Simulation summary

Compound & Space group & Method & Mean atomic volume [Å³ per atom] & experiment \\
\hline
ThMnOsGe$_{2}$ & #119 & r²SCAN & 18.3 & - \\
Mg$_{3}$Fe$_{2}$H$_{14}$ & #81 & r²SCAN & 7.0 & - \\
CsAgBr$_{2}$ & #154 & r2SCAN+rVV10 & 38.3 & CsAgBr2 (Cmcm): volume 33.86 Å³/atom (diffraction) \\
Y3BC3 & Cmcm & r²SCAN & 15.2 & - \\
Tl2SeBr6 & I4/m & r2SCAN+rVV10 & 30.3 & - \\
KFe$_{7}$O$_{11}$ & #166 & r2SCAN+U & 11.3 & - \\
NaMn3Ge4O12 & Im-3 & r²SCAN & 9.7 & - \\
Au6SeS3 & P2 & r2SCAN+D4 & 23.6 & - \\
Sr$_{2}$ZnWO$_{6}$ & #87 & r²SCAN & 12.5 & Sr2ZnWO6 (Fm-3m): volume 12.59 Å³/atom (diffraction) \\
CsFeGeO4 & C2 & r2SCAN+U & 18.9 & - \\
Cs$_{2}$LiV$_{3}$F$_{12}$ & #166 & r2SCAN+U & 15.4 & - \\
MgAl2Cl8 & C2/c & r2SCAN+rVV10 & 25.3 & - \\